First-principles data

When a sheet of MoW3S8 (R3m) (1 layer) is calculated with PBE0@PBE, the calculated band-gap energy is 3.07 eV. Measurements on Mo0.25W0.75S2 (R3m) find a band gap of 2.27 eV (nanostructure, 1 layer, 295 K, scanning tunnelling spectroscopy).

When rutile MgF2 (P42/mnm) is calculated with GLLB-SC, the calculated min. direct gap is 12.80 eV. Experiment gives it a band gap of 12.2 eV.